Computed values

According to PBE+D3, bixbyite-type Tm2S3 (remark: 4f levels left out) has a calculated smallest valence-to-conduction band separation at the same k-point of 2.20 eV. As measured, PtGe (Pnma) has a = 5.732, b = 3.701, c = 6.088 Å (diffraction, on the paper's own axes). According to RPBE, MnP-type PtGe has a cell parameter a of 5.868 angstrom, a unit cell dimension b of 3.773 angstrom and a c of 6.220 angstrom. As measured, Mg2Ge (Fm-3m) has a shear modulus of 46.8 GPa (Voigt average from measured stiffnesses), a C11 of 118 GPa (single crystal, 298 K, adiabatic) and a C12 of 23 GPa. According to HSEsol, antifluorite Mg2Ge [No. 225] has a polycrystalline shear modulus G of 49.1 GPa, an isotropic modulus of elasticity E of 114 GPa, a Poisson coefficient ν in the isotropic approximation of 0.163, an elastic stiffness coefficient c11 of 124 GPa, an elastic stiffness coefficient c12 of 22.9 GPa and an elastic stiffness coefficient c13 of 22.9 GPa. According to revPBE+D3, marcasite-type RuP2 [No. 58] has an E_form of -0.7 eV per atom. According to PBE0, cubic SrF2 has a calculated bandgap energy of 9.7 eV. Experimentally, Ca(In0.5Nb0.5)O3 (alloy, perovskite) has a static permittivity of 30 (ceramic, microwave frequency). At the HSE06+D3 level, Ca2InNbO6 [P21/c] shows a total (electronic + ionic) dielectric constant of 25. At the revTPSS level, Ruddlesden–Popper Sr3Ti2O7 [I4/mmm] shows an E_form of -3.2 eV per atom. At the HSE level, ZrRb2F6 [No. 164] shows an E_form of -3.6 eV per atom. Experimentally, ZnGeP2 (I-42d) has a highest zone-centre phonon of 399 cm⁻¹ (optical phonon spectroscopy). At the rev-vdW-DF2 level, chalcopyrite ZnGeP2 [I-42d] (remark: without LO-TO splitting) shows a maximum zone-center phonon frequency (no LO-TO splitting) of 378 1/cm. In the lab, CoS2 (Pa-3) shows a band gap of 0 eV (a metal, no gap). At the rVV10 level, CoS2 [No. 205] shows a calculated bandgap energy of 0.0 eV. At the GGA-PBE level, La2Ti2O7 [P21] shows an E_form of -3.3 eV per atom. According to HSE, LuSi [No. 63] has an E_form of -0.8 eV per atom. Experiment gives MoAg2O4 (Fd-3m) an optical gap of 3.38 eV (the highest of five samples, the lowest being 3.30 eV, at an unstated temperature, by diffuse reflectance, on a powder). At the r2SCAN0 level, MoAg2O4 [No. 227] shows a calculated smallest valence-to-conduction band separation at the same k-point of 4.72 eV. As measured, NdFeO3 (Pnma) has a = 5.589, b = 7.762, c = 5.449 Å (293 K, diffraction, on the paper's own axes). At the LDA level, NdFeO3 [Pnma] shows a cell parameter a of 5.295 angstrom, a unit cell dimension b of 7.486 angstrom and a c of 5.324 angstrom. When InCuTe2 (I-42d) is measured, the band gap is 0.96 eV. According to r2SCANh, chalcopyrite InCuTe2 has a calculated smallest valence-to-conduction band separation at the same k-point of 1.02 eV. In the lab, Rh (Fm-3m) shows a C44 of 184 GPa (fcc, 300 K). At the BLYP level, Rh shows an elastic stiffness coefficient c33 of 343 GPa, an elastic stiffness coefficient c44 of 143 GPa and an elastic stiffness coefficient c66 of 143 GPa.